Simulation summary

Fe3Ni5 [R-3m], at 7.5 GPa
functional: r2SCAN
computed band-gap energy: 0.0 eV

FeMg6Ge2 [P-62m, #189]
functional: HSE06
computed band-gap energy: 0.0 eV

ScTe [P6_3/mmc, #194], (0001) biaxial strain, ε = +2%
functional: HSE06
computed band-gap energy: 0.0 eV

Cs4CrSe4 [I-42m, #121]
functional: LDA
computed band-gap energy: 0.4 eV

TiMo2TaSe8 [P-6m2, #187], at the lattice parameters of TiMo2TaS8
functional: HSE06
computed band-gap energy: 0.0 eV

tolbachite (CuCl2)
functional: LDA
computed band-gap energy: 0.1 eV

ordered Ta0.5Nb0.5C [P-6m2, #187], at a pressure of 5 GPa
functional: mBEEF
computed band-gap energy: 0.0 eV

Ta2IrO6 [P-3m1, #164], at the lattice parameters of Ru2IrO6
functional: rMS-RPBEl
computed band-gap energy: 0.0 eV

Pb2Hf7O16 [R-3]
functional: SOGGA
computed band-gap energy: 3.3 eV

Ga2Al3AsSb4 [Cm, #8], uniaxial strain ε = -1% along [010]
functional: HSE06
computed band-gap energy: 1.1 eV

HfGeSeTe3 [Cmc2_1, #36], at a pressure of 2 GPa
functional: r2SCAN
computed band-gap energy: 0.4 eV

Pb2Sn2SeS3 [I4/mmm, #139]
functional: rSCAN
computed band-gap energy: 0.0 eV

CaB2O3F2 [P31m, #157]
functional: DD-RSH-CAM
computed band-gap energy: 11.2 eV

InBN2 [P-3m1, #164]
functional: HSE06
computed band-gap energy: 0.0 eV

GdYO4 [Cm]
functional: r2SCAN
computed band-gap energy: 3.8 eV

PbH3Br [Cmc2_1, #36], at a pressure of 5 GPa
functional: HSE06+D3
computed band-gap energy: 3.8 eV

Cs2H2Te [C2/c], +1% biaxial strain in the (010) plane
functional: HSE06
computed band-gap energy: 3.5 eV

Rb3KIn4Sb4H4 [R3m, #160]
functional: HSE06
computed band-gap energy: 1.4 eV

Sr2AuSbO6 [C2/m, #12]
functional: HSEsol
computed band-gap energy: 3.4 eV

In5Al3P4Sb4 [R3m, #160]
functional: mBEEF
computed band-gap energy: 0.0 eV

Sr2Pt6Si [C2/m, #12], uniaxial strain ε = -1.5% along [100]
functional: HSE06
computed band-gap energy: 0.0 eV

Zr4NiSi4 [C2/m, #12]
functional: r2SCAN
computed band-gap energy: 0.0 eV

LaBr3 [Cmcm, #63], at the lattice parameters of NdBr3
functional: HSE06+D3(BJ)
computed band-gap energy: 3.6 eV
measured: unstrained LaBr3 (P63/m): band gap 5.9 eV

CuO2F [C2221], -3% biaxial strain in the (001) plane, other dimensions held
functional: HLE17
computed band-gap energy: 0.0 eV